Calculated properties

| compound | symmetry | case | functional | V/N [Å^3/atom] | experimental value |
|---|---|---|---|---|---|
| Na3As-type Na3Sb | - | - | PBEsol | 29 | volume = 29.48 Å³/atom (diffraction) |
| hcp Co | P63/mmc | - | PET-OMat-S (machine-learned potential) | 11 | volume = 11.07 Å³/atom (diffraction) |
| Hf4Sn2SiGeO16 | No. 115 | - | PBEsol | 12 | - |
| Al2AsSb | No. 115 | P222 ordering | SevenNet-0 (machine-learned potential) | 27 | - |
| orthorhombic Mo2C | - | under an applied pressure of 5 GPa | LDA | 12 | - |
| W2SeTe3 | P3m1 | - | PBE+D3(BJ) | 23 | - |
| hexagonal La2O3 | P-3m1 | - | PBE | 17 | La2O3 (Ia-3): volume = 18.62 Å³/atom (diffraction) |
| face-centered cubic Au | - | - | LDA | 17 | volume = 16.96 Å³/atom (diffraction) |
| ScAlB2N4 | No. 6 | uniaxially strained by -2% along [001] | PBEsol | 8 | - |
| Ba2IrO4 | No. 139 | uniaxially strained by +1.5% along [100] | LDA | 15 | - |
| WSTe | No. 160 | - | PBE+D3(BJ) | 20 | - |
| PbBi2SnO6 | R3 | - | MACE-MPA-0+D3(BJ) (machine-learned potential) | 16 | - |
| Cd4SSeTe2 | No. 6 | +2.4% isotropic strain within the (001) plane | PBEsol | 31 | - |
| ZrSe2 | No. 137 | - | MACE-MPA-0 (machine-learned potential) | 24 | - |
| NaPb2O6I | Fm-3m | - | PBE | 14 | - |
| CuGeSSe | Pmn21 | - | LDA | 20 | - |